formula; symmetry; system; method; ionization potential [eV]; experimental value
beta-Si3N4; P63/m; (0001) surface, 7.3 Å film; HSE06@PBE; 6.69; -
ZnO(10-10) slab; -; thickness t = 5.7 Å; HSE06@PBE; 7.40; ionisation energy = 7.82 eV ((10-10) face)